Calculated properties

Calculations on Ca2Ti2SnO8 (C2/m, no. 12) (+3% strain along the [001] axis, no transverse cell relaxation) with DFT (r2SCAN) yield a uniaxial stress, positive in tension of 7.548 GPa.
With SevenNet-0 (machine-learned potential), we obtain for Ga3B5N7P (P3m1, no. 156) a lowest optical phonon at the zone centre (negative if imaginary) of 54.32 cm⁻¹.
With DFT (r2SCAN), we obtain for Pb2SnSi3C6 (P1, no. 1) a density of 6.816 g/cm³, a mean distance to the nearest neighbour of 1.833 Å, a lattice constant a of 5.758 Å, a lattice constant b of 5.909 Å, a lattice constant c of 6.047 Å and a mean distance from the Pb site to its 3 nearest neighbours of 2.355 Å.
Calculations on CrAu3 (P6_3/mmc, no. 194) (magnetic configuration: parallel) with rMS-RPBEl yield a density of states within about 0.4 eV of the Fermi level of 0.525 states/eV per atom, a spin polarisation near the Fermi level of 29.94 % and a largest spin moment on one atom of 3.838 μB.
With hybrid DFT (HSE06), we obtain for CuMn2Se4 (C2/m, no. 12) a calculated band gap of 0.00 eV.
With hybrid DFT (HSE06), we obtain for LaCo12B6 (R-3m, no. 166) (remark: doubtful) an energy of formation of -0.22 eV/atom.
With PET-OMat-S (machine-learned potential), we obtain for PdCu3Au3In5 (P3m1, no. 156) an energy of formation of -0.07 eV/atom.
With DFT-LDA, we obtain for C14H14Cl2N2OZn (P-1, no. 2) (at p = 3 GPa) a mean electron mass of 5.68 m_e.
Calculations on Al2TeS (P4/mmm, no. 123) with DFT (PBEsol) yield an energy of formation of -0.30 eV/atom.
With BEEF-vdW, we obtain for PbZrN2 (R-3m, no. 166) a volume of 15.2 Å³/atom.
Calculations on CsHg (P-1) with DFT (PBEsol) yield a volume of 45.8 Å³/atom.
With DFT (r2SCAN), we obtain for Be3N2 (P6_3/mmc, no. 194) a mean electron mass of 0.35 m_e.
Calculations on Al9Y3N2 (P-3m1, no. 164) with DFT (r2SCAN) yield a calculated band gap of 0.00 eV.
Calculations on In5NAs2Sb2 (R3m, no. 160) with DFT-LDA (remark: doubtful: it includes the strain energy of another functional's geometry) yield an energy of formation of 0.06 eV/atom.
With r²SCAN+SOC, we obtain for Zr6SnBi2 (P-62m) a volume of 23.7 Å³/atom.
As measured, TaTe2 (C2/m) has a volume of 26.32 Å³/atom (diffraction). Calculations on 1T'-TaTe2 (C2/m) with r²SCAN+D3(BJ) yield a volume of 26.5 Å³/atom.
Calculations on SbOBr (P4/nmm, no. 129) (biaxially strained by +4.5% in the (001) plane) with HSE06+D3 yield a lattice constant a of 3.945 Å, a lattice constant c of 8.059 Å, a density of 5.762 g/cm³, a mean distance to the nearest neighbour of 2.573 Å, a shortest distance from Br to its first shell of neighbours of 3.160 Å and a longest distance from Br to its first shell of neighbours of 3.284 Å.
Calculations on Pb3MgSe4 (R-3m) with hybrid DFT (HSE06) yield an energy of formation of -0.77 eV/atom.
With DFT (r2SCAN), we obtain for Cr4Zn2CO (P-3m1, no. 164) (remark: not the ground state; doubtful) a bulk modulus of 195 GPa.
Calculations on CsAgPtF6 (P312, no. 149) (cell parameters taken from RbAgPtF6) with DFT (PBEsol) yield a calculated band gap of 2.11 eV.
Experiment gives unstrained TeO2 (alpha-TeO2 (paratellurite), P41212) a smallest direct gap of 3.79 eV (powder, diffuse reflectance spectroscopy). With hybrid DFT (HSE06), we obtain for paratellurite (TeO2) (+2% [001] uniaxial strain) a calculated smallest direct gap of 4.224 eV.
Calculations on CBr3F3Ge (C2/m) with r²SCAN+rVV10 yield a hole mass (harmonic mean over directions) of 1.863 m_e.
Calculations on MgHgPb2P4 (I-4, no. 82) (cell parameters taken from MgHgSn2P4) with PET-OMAD-S (machine-learned potential) yield a shear modulus (Hill average) of 19.75 GPa, a Young's modulus (Hill average) of 54.13 GPa, an elastic constant C11 of 84.41 GPa, an elastic constant C12 of 62.71 GPa, an elastic constant C13 of 61.40 GPa and an elastic constant C33 of 85.28 GPa.
With DFT (PBEsol), we obtain for K2MnGeF6 (R-3) (+2% biaxial strain in the (0001) plane) a calculated band gap of 1.89 eV.
Calculations on BeHg2Zn2S5 (C222_1, no. 20) with DFT (PBEsol) yield an energy of formation of -0.58 eV/atom.
Calculations on BaSr3Pt4Te4 (C2/m) (+1% uniaxial strain along [010], other dimensions held) with DFT (r2SCAN) yield an energy relative to the unstrained cell of 1.102 meV/atom and a uniaxial stress, positive in tension of 1.307 GPa.
Calculations on TaSe2 (R-3m, no. 166) (+1.6% biaxial strain parallel to (0001), zero out-of-plane strain) with DFT-LDA yield a density of states within about 0.2 eV of the Fermi level of 0.621 states/eV per atom and a mean Fermi velocity of 4.371 10⁵ m/s.
Calculations on a freestanding sheet of WS2 (biaxial in-plane strain ε = +1%) with Stillinger-Weber (force field) yield an energy relative to the unstrained cell of 2.689 meV/atom and a mean in-plane stress, positive in tension of 1.492 N/m.
Calculations on HfTiNb2Se2Te6 (P1, no. 1) with rVV10 yield a density of states within about 0.4 eV of the Fermi level of 0.620 states/eV per atom.
Calculations on Be2Si2P3As (P1, no. 1) (ordering with P1 symmetry, 58% of pairs unlike) with optB86b-vdW (remark: doubtful: it includes the strain energy of another functional's geometry) yield an energy of formation of -0.32 eV/atom.
With PET-MAD-S 1.6 (machine-learned potential), we obtain for Lu2WMo (P4mm, no. 99) (biaxially strained by -2% in the (100) plane) a volume of 20.7 Å³/atom.
Calculations on Pt2Pd3Si4 (P3m1, no. 156) (at p = 5 GPa) with DFT (r2SCAN) yield a lattice constant a of 3.554 Å, a lattice constant c of 12.82 Å, a density of 9.731 g/cm³, a mean distance to the nearest neighbour of 2.376 Å, a shortest distance from Si to its first shell of neighbours of 2.314 Å and a longest distance from Si to its first shell of neighbours of 2.559 Å.